Li9Al4 (C2/m): calculated and measured properties

Volume. Calculations give 16.54 Å³/atom with GGA-PBEsol, 16.73 Å³/atom with r²SCAN, 16.5 Å³/atom with PET-OMat-S (machine-learned potential), 16.6 Å³/atom with GGA-PBE and 16.66 Å³/atom with r2SCAN+rVV10. Measurements give 17.14 Å³/atom (diffraction) and 17.16 Å³/atom (298 K, diffraction).